DFT results

chalcopyrite SnBeAs2 (I-42d) / LDA / volume: 21.3 Å³/atom
ordered Hg0.5Zn0.5S0.5Se0.5 (P3m1), (0001) biaxial strain, ε = +2% / Stillinger-Weber (force field) / volume: 24.3 Å³/atom
ordered BaTe0.75Se0.25 (Pm-3m) / r²SCAN / volume: 42.3 Å³/atom
In2Ag2MgSr (C2/m) / PET-MAD-S 1.6 (machine-learned potential) / volume: 24.6 Å³/atom
TiVSi (P4/nmm) / r²SCAN / volume: 14.3 Å³/atom
Cu2ZnGeTe4 (I-4) / r²SCAN / volume: 27.2 Å³/atom
Ga3B4P7 (I-4m2), at p = 3 GPa / r²SCAN+rVV10 / volume: 14.6 Å³/atom
wurtzite indium monoantimonide, (0001) biaxial strain, ε = -3% / PBEsol / volume: 33.2 Å³/atom [measured: unstrained InSb (F-43m): volume = 33.85 Å³/atom (diffraction)]
TlRbGeCl5Br (Imm2) / B3PW91 / volume: 30.0 Å³/atom
MgZr2Ir3 (P4/mmm) / HSE06 / volume: 16.8 Å³/atom
ScNi (Cmcm) / r²SCAN / volume: 16.3 Å³/atom [measured: ScNi (Pm-3m): volume = 15.94 Å³/atom (diffraction)]
AlNi2Si (Fm-3m) / HSE06 / volume: 11.2 Å³/atom
GaRhFeZr (F-43m), (001) biaxial strain, ε = -0.75% / BLYP / volume: 15.4 Å³/atom
In2B3P2Sb3 (Imm2) / AM05 / volume: 21.1 Å³/atom
ZnCd5SSe5 (R3), (0001) biaxial strain, ε = -0.5% / r²SCAN+rVV10 / volume: 26.6 Å³/atom
rhombohedral elemental antimony, (11-20) biaxial strain, ε = +0.5% / r²SCAN / volume: 31.8 Å³/atom [measured: unstrained Sb (R-3m): volume = 30.14 Å³/atom (diffraction)]
BeIn2SnAs2P2 (C2) / PBEsol / volume: 23.6 Å³/atom
AlPt3Sc2 (R-3m) / HSE12s+SOC / volume: 16.7 Å³/atom
Ti2Mo2CN (Imm2) / PBEsol / volume: 12.2 Å³/atom
ScZrRuCo (P4mm) / BEEF-vdW / volume: 16.5 Å³/atom
ordered Sn0.5Si0.5C (Cm) / LDA / volume: 12.8 Å³/atom
Al4P3N (Pm-3m) / HISS / volume: 14.0 Å³/atom
SnPbSSe (R-3m), (0001) biaxial strain, ε = -2% / PBEsol / volume: 25.5 Å³/atom
Co3Pt2 (R-3m) / MACE-MPA-0 (machine-learned potential) / volume: 13.3 Å³/atom